{"compound": "TiTaO4", "space_group": "Cmmm, No. 65", "method": "CHGNet 0.3.0 (machine-learned potential)", "V/N [Å³ per atom]": 11.5}
{"compound": "Sn2GeSi", "space_group": "Cm, No. 8", "system": "+0.8% uniaxial deformation along [100]", "method": "GFN1-xTB (tight binding)", "V/N [Å³ per atom]": 27.8}
{"compound": "HfZrTi2N4", "space_group": "Pmmm, No. 47", "method": "SevenNet-l3i5 (machine-learned potential)", "V/N [Å³ per atom]": 10.9}
{"compound": "Sb2Pb2O7", "space_group": "Fd-3m", "system": "-2% uniaxial strain along [110]", "experiment": "unstrained Sb2Pb2O7 (Fd-3m): volume 12.78 Å³/atom (diffraction)", "method": "PET-OMAD-S (machine-learned potential)", "V/N [Å³ per atom]": 14.0}
{"compound": "TiHfCN", "space_group": "P4/mmm, No. 123", "method": "PBEsol", "V/N [Å³ per atom]": 10.9}
{"compound": "EuSrHfZrO6", "space_group": "F-43m, No. 216", "system": "under 6 GPa pressure", "method": "PBE", "V/N [Å³ per atom]": 13.8}
{"compound": "CdZnTe2", "space_group": "P3m1, No. 156", "method": "PBE", "V/N [Å³ per atom]": 32.9}
{"compound": "CdZnO2", "space_group": "P3m1, No. 156", "method": "PBEsol", "V/N [Å³ per atom]": 14.0}
{"compound": "Pt5PdGe2Si", "space_group": "Amm2, No. 38", "system": "+3% uniaxial deformation along [010]", "method": "PBEsol", "V/N [Å³ per atom]": 14.9}
{"compound": "Cu3TeS3Cl", "space_group": "R3m, No. 160", "experiment": "volume 20.34 Å³/atom (293 K, diffraction)", "method": "PET-OMAD-S (machine-learned potential)", "V/N [Å³ per atom]": 19.4}
{"compound": "Cu4BiAs3S4", "space_group": "Pm", "system": "-1.6% biaxial strain in the (001) plane", "method": "SevenNet-l3i5 (machine-learned potential)", "V/N [Å³ per atom]": 20.6}
{"compound": "PbGe2Te3", "space_group": "P-3m1, No. 164", "system": "ε_biax = +0.5% in the (0001) plane", "method": "PET-MAD-S 1.6 (machine-learned potential)", "V/N [Å³ per atom]": 29.6}
{"compound": "SiGe", "space_group": "P6_3/mmc, No. 194", "method": "optB86b-vdW", "V/N [Å³ per atom]": 18.5}
{"compound": "B2NP", "space_group": "P-4m2, No. 115", "system": "Pm configuration, 67% heteroatomic pairs", "method": "PET-MAD-S 1.6 (machine-learned potential)", "V/N [Å³ per atom]": 8.8}
{"compound": "Al4P3As", "space_group": "Amm2, No. 38", "method": "PBE", "V/N [Å³ per atom]": 21.6}
{"compound": "B1 LaS", "system": "ε_biax = +2% in the (001) plane", "experiment": "unstrained LaS (Fm-3m): volume 24.24 Å³/atom (diffraction)", "method": "PBE+D3(BJ)", "V/N [Å³ per atom]": 25.5}
{"compound": "CoPt2PdSi4", "space_group": "Pm, No. 6", "system": "ε_biax = -2% in the (100) plane", "method": "PET-OMat-S (machine-learned potential)", "V/N [Å³ per atom]": 14.1}
{"compound": "CdMg", "space_group": "Pm-3m, No. 221", "experiment": "CdMg (Pmma): volume 21.31 Å³/atom (diffraction)", "method": "SCAN", "V/N [Å³ per atom]": 20.3}
{"compound": "SnGeSi8", "space_group": "R3m, No. 160", "method": "PBEsol", "V/N [Å³ per atom]": 21.6}
{"compound": "PbBi2SnO6", "space_group": "R3", "system": "+1% biaxial strain in the (10-10) plane", "method": "LDA", "V/N [Å³ per atom]": 15.2}
{"compound": "hexagonal Ni2In", "space_group": "P63/mmc", "experiment": "volume 12.97 Å³/atom (diffraction)", "method": "MACE-MPA-0 (machine-learned potential)", "V/N [Å³ per atom]": 14.1}
{"compound": "KLuHf2O6", "space_group": "Amm2, No. 38", "system": "under 15 GPa pressure", "method": "PBEsol", "V/N [Å³ per atom]": 12.5}
{"compound": "PtPdGeSi", "space_group": "Pmn2_1, No. 31", "system": "+1% uniaxial deformation along [001]", "method": "PBEsol", "V/N [Å³ per atom]": 15.4}
{"compound": "Ti4C3", "space_group": "R-3m, No. 166", "system": "ε_biax = -3% in the (10-10) plane", "method": "GFN1-xTB (tight binding)", "V/N [Å³ per atom]": 12.4}